DFT results

crystal  space group  theory  result  observed
Cd2Zn3Se2Te3  Cm  r2SCAN meta-GGA  harmonic mean of the directional hole effective masses 0.237 m0  -
B2 FeCo  Pm-3m  rev-vdW-DF2  volume 11.2 Å³/atom  volume 11.66 Å³/atom (diffraction)